As measured, unstrained Ba2YNbO6 (Fm-3m) has a highest zone-centre phonon of 806 cm⁻¹ (powder, Raman). At the MACE-MPA-0 (machine-learned potential) level, cubic double perovskite Ba2YNbO6 (-4.5% uniaxial deformation along [111]) (remark: without LO-TO splitting) shows a highest-frequency Γ mode without LO–TO splitting of 789 1/cm.
At the GGA-PBE level, Ge3 N8 Si3 [R3] (biaxially strained by +2% in the (10-10) plane) shows a CBM effective mass of 0.33 m₀.
According to GGA-PBEsol, TaNb3WC5 [R3m] has a density of states within about 0.2 eV of the Fermi energy of 0.363 states/eV per atom.
According to GGA-PBEsol, Pb1 Sb2 Si1 [P3m1] has a density of states within about 0.2 eV of the Fermi energy of 0.240 states/eV per atom.
At the r²SCAN level, Ni3Cu3Sn2 [R3m] shows an average volume per atom of 13.3 Å³ per atom.
At the PET-MAD-S 1.6 (machine-learned potential) level, 6H-SiC shows a total energy with respect to the P3m1 structure of -1.74 meV atom⁻¹.
At the GGA-PBE level, Ga2 N3 Y1 [Cm] (under 7.5 GPa pressure) shows an average volume per atom of 13.3 Å³ per atom.
According to HSE, Bi1 Cs2 F6 In1 [Fm-3m] has a computed E_g^dir of 2.703 eV.
Experimentally, S2 Si1 (bulk chain structure of edge-sharing tetrahedra, Ibam) has a highest zone-centre phonon of 630 cm⁻¹ (Raman). According to GGA-PBEsol, S2 Si1 [P3_121] (remark: without LO-TO splitting) has a highest-frequency Γ mode without LO–TO splitting of 534 1/cm.
At the GGA-PBE level, Ge2 Pb2 Sc1 Ta1 [C2] (biaxially strained by +1.5% in the (100) plane) shows a computed bandgap energy of 0.00 eV.
According to GGA-PBE, Au1 Pd1 Zn2 [Fm-3m] has a density of states within about 0.2 eV of the Fermi energy of 0.322 states/eV per atom and a mean carrier speed at the Fermi energy of 11.13 10⁵ m/s.
At the GGA-PBEsol level, Fe1 Ni1 Pd1 Pt1 [R3m] (biaxially strained by +1% in the (10-10) plane) shows a density of states within about 0.2 eV of the Fermi energy of 1.007 states/eV per atom, a mean carrier speed at the Fermi energy of 3.462 10⁵ m/s, a near-E_F spin polarization of -48.69 %, a maximum site-projected spin moment of 2.845 Bohr magnetons, a total energy per atom referenced to zero strain of 2.949 meV atom⁻¹ and an average in-plane normal stress (+ tensile, − compressive) of 3.630 GPa.